Formula & Symmetry & Theory & Result & experimental value \\
\hline
Cu$_{3}$CoF$_{8}$ & P1, #1 & r2SCAN+U & stiffness matrix element C$_{45}$ -1.1 GPa; stiffness matrix element C$_{46}$ 2.4 GPa; stiffness matrix element C$_{56}$ 2.1 GPa & - \\
C12H20Cl8N2Ni3O2 & P-1 & r2SCAN+rVV10 & volume 12 A^3/atom & volume 12.25 Å³/atom (diffraction) \\